Computed values

At the DFT (LDA) level, orthorhombic CaMnBiBr (Pmm2, orthorhombic) (remark: not the ground state) shows a Fermi velocity averaged over the Fermi surface of 1.950 10⁵ m/s and a maximum site-projected spin moment of 4.749 μ_B.
According to PET-MAD-S 1.6 (machine-learned potential), LiAgCl2 (R-3m) has a V/N of 19 Å3/atom.
At the HSE06@PBE level, GaAlO3 (R3c) shows a computed energy gap of 5.7 eV. In experiments on GaAlO3 (alloy, R-3c), the band gap is 6.45 eV (film, XPS energy-loss onset).
At the DFT-PBE level, KNaNb2O6 (R3m) (+3.6% shear strain between [0001] and [1-100]) (remark: doubtful) shows a directionally averaged hole effective mass (harmonic mean) of 1.619 m_0.
At the DFT-r2SCAN level, monoclinic LuScSi<sub>2</sub>O<sub>7</sub> (C2, monoclinic) shows a length of lattice vector a of 6.642 Å, a unit cell dimension b of 8.640 Å, a c lattice constant of 4.694 Å, a density of 4.894 g/cc, an average nearest-neighbor distance of 1.721 Å and an angle between the a and c axes of the conventional cell of 102.1 °.
At the DFT (LDA) level, hexagonal SnGe (P6<sub>3</sub>mc, hexagonal) shows a density of 5.727 g/cc, an average nearest-neighbor distance of 2.618 Å, a length of lattice vector a of 4.269 Å, a c lattice constant of 7.029 Å and an avg. NN distance at the Sn site (4 neighbors) of 2.622 Å.
At the DFT-r2SCAN level, tetragonal NbCo<sub>2</sub>Al (P4/mmm, tetragonal) shows a longitudinal wave velocity of the polycrystalline aggregate of 6.537 km/s, a v<sub>t</sub> (polycrystal) of 3.620 km/s and a Debye temperature from elastic constants of 508.1 K.
At the DFT-PBE level, tetragonal CoCu (I4<sub>1</sub>/amd, tetragonal) shows a V/N of 11 Å3/atom.
At the rev-vdW-DF2 level, a nanosheet of WSeTe shows a lowest optical-branch frequency at the BZ center (negative for an imaginary mode) of 135.1 1/cm.
According to MACE-MPA-0 (machine-learned potential), tetragonal VFe<sub>3</sub>N (P4/mmm, tetragonal) has a K<sub>0</sub> of 196 GPa.
According to GFN1-xTB (tight binding), trigonal PbSi<sub>5</sub>C<sub>6</sub> (P3m1, trigonal) has an elastic stiffness constant C<sub>13</sub> of 76.54 GPa, an elastic stiffness constant C<sub>33</sub> of 405.4 GPa and an elastic stiffness constant C<sub>44</sub> of 95.44 GPa.
According to DFT-PBE, triclinic Li<sub>2</sub>NiW<sub>2</sub>O<sub>8</sub> (P-1, triclinic) ((010)-plane biaxial strain: -1%) has a longest W bond length in the first coordination shell of 2.284 Å and a strain along the (010) plane normal of 0.705 %.
At the DFT-PBE level, orthorhombic tridymite (silica) (C222<sub>1</sub>, orthorhombic) (uniaxially strained by -0.8% along [100]) shows an E<sub>strained</sub> − E<sub>unstrained</sub> of 0.184 meV/atom and a uniaxial stress (tension positive) of -0.481 GPa.
According to EAM (force field), monoclinic CuZr (Cm, monoclinic) ((001)-plane biaxial strain: -0.5%) (remark: doubtful: it relaxed to a cell whose proportions differ from the given one's by over 8%) has a V/N of 18 Å3/atom.
According to DFT-PBE, brookite titanium dioxide (Pbca, orthorhombic) (uniaxially strained by -3% along [010]) has a computed energy gap of 2.3 eV. In experiments on unstrained TiO2 (brookite, Pbca), the band gap is 3.2 eV (direct).
At the DFT-PBE level, MgTm4Co (F-43m) shows a V/N of 25 Å3/atom.
At the HSE03 level, trigonal In<sub>2</sub>S<sub>2</sub>Se (P-3m1, trigonal) shows a computed energy gap of 0.0 eV.
According to MACE-MPA-0 (machine-learned potential), tetragonal Hf<sub>2</sub>GeSiO<sub>8</sub> (I-4, tetragonal) (uniaxially strained by -3% along [100]) has an E<sub>strained</sub> − E<sub>unstrained</sub> of 8.890 meV/atom and a uniaxial stress (tension positive) of -9.038 GPa.
According to rigid-ion Morse (force field), cubic BST50 (Fm-3m, cubic) ((111)-plane biaxial strain: +1%) has a V/N of 13 Å3/atom.
According to SCAN, Na4TeO5 (P-1) has a computed smallest valence-to-conduction band gap at the same k-point of 2.735 eV.
According to LDA (VWN), hexagonal B<sub>2</sub>NAs (P-6m2, hexagonal) (cell parameters taken from B<sub>2</sub>NP) has a D(E) averaged from about 0.2 eV below to about 0.2 eV above E<sub>F</sub> of 0.011 states/eV per atom.
At the DFT-PBEsol level, westerveldite (iron arsenide) ((001) biaxial strain, ε<sub>∥</sub> = +3%, ε<sub>⊥</sub> = 0) (remark: doubtful) shows a D(E) averaged from about 0.2 eV below to about 0.2 eV above E<sub>F</sub> of 0.358 states/eV per atom and an E<sub>strained</sub> − E<sub>unstrained</sub> of 25.74 meV/atom.
At the DFT-r2SCAN level, rhombohedral IGZO (R3m, rhombohedral) (uniaxially strained by +1% along [11-20]) shows a directionally averaged hole effective mass (harmonic mean) of 1.169 m_0.
According to DFT-PBEsol, tetragonal aluminum antimonide (P4/mmm, tetragonal) (remark: doubtful) has a D(E) averaged from about 0.2 eV below to about 0.2 eV above E<sub>F</sub> of 0.487 states/eV per atom and a Fermi velocity averaged over the Fermi surface of 9.333 10⁵ m/s.
According to DFT-PBEsol, rhombohedral Sc<sub>6</sub>InN<sub>7</sub> (R-3m, rhombohedral) ((0001)-plane biaxial strain: -2%) has a V/N of 11 Å3/atom.
At the TPSS level, orthorhombic MnHg<sub>2</sub>Pb<sub>2</sub> (Fmmm, orthorhombic) shows a magnetic moment per atom of 0.6 μ_B/atom.
At the DFT (LDA) level, GeBr4 (P21/c) (at 2 GPa) (remark: doubtful) shows a m<sub>e</sub>* of 0.90 m_0.
According to PBE+D3(BJ), orthorhombic LiC (Immm, orthorhombic) has a computed energy gap of 3.0 eV.
According to MACE-MPA-0 (machine-learned potential), monoclinic W<sub>2</sub>MoGeSi<sub>5</sub> (Cm, monoclinic) has a V/N of 14 Å3/atom.
According to DFT-PBEsol, rhombohedral CuNi (R-3m, rhombohedral) (cell parameters taken from PdNi) (remark: doubtful) has a D(E) averaged from about 0.2 eV below to about 0.2 eV above E<sub>F</sub> of 1.035 states/eV per atom and a degree of spin polarisation around E<sub>F</sub> of -31.45 %.
At the HSE06@PBE level, monoclinic Cd<sub>6</sub>S<sub>3</sub>Se<sub>2</sub>Te (Cm, monoclinic) (uniaxially strained by -1% along [100]) shows a computed smallest valence-to-conduction band gap at the same k-point of 1.254 eV.
According to DFT-r2SCAN, orthorhombic TiMo (Cmmm, orthorhombic) has a length of lattice vector a of 3.182 Å, a unit cell dimension b of 4.665 Å, a c lattice constant of 4.273 Å, a density of 7.530 g/cc and an average nearest-neighbor distance of 2.664 Å.